CsCuZrSe3 (Cmcm): calculated and measured properties

### Volume
| source | value | notes |
|---|---|---|
| lab | 26.32 Å³/atom | 153 K, diffraction |
| r2SCAN+rVV10 | 26.36 Å³/atom | calculated |
| DFT-HSE06 | 27.18 Å³/atom | calculated |
| DFT-r2SCAN | 27.06 Å³/atom | calculated |
| DFT-PBE | 27.52 Å³/atom | calculated |